EuGe2-type BaSi2(11-20) slab, film thickness 10.2 Å by DFT (LDA) -> density of states within about 0.2 eV of the Fermi level 0.334 states/eV per atom
NbYO4(001) slab [P2/c], film thickness 10.5 Å by PBE0@PBE -> computed smallest direct gap 6.320 eV; vs measured: bulk NbYO4 (monoclinic fergusonite, C2/c): band gap = 4.56 eV (powder, 300 K, diffuse reflectance)
rutile SnO2(110) slab, film thickness 10.1 Å by HSE06@PBE -> computed band gap 2.24 eV; vs measured: bulk SnO2 (tetragonal, P42/mnm): band gap = 3.6 eV
Al2GaB5N8 [Pm] by DFT-r2SCAN -> mean electronic relative permittivity 4.697, long-wavelength refractive index (mean over directions) 2.167
ReW2(001) slab [Fmmm], film thickness 6.6 Å by SevenNet-l3i5 (machine-learned potential) -> surface energy 3.20 J/m2
ordered Zr0.5Ti0.5Si [Pmn21], Al-for-Si substitution (Al(Si)) (next to 2 Si, 3 Ti and 4 Zr), 1/16 substitution by DFT-PBEsol -> substitution energy 1.03 eV
BaH2GeO4 [I-42d] by DFT-PBEsol -> formation energy -1.95 eV/atom
PtHfSi(010) slab [Pnma], film thickness 3.9 Å by DFT-PBE -> work function 4.50 eV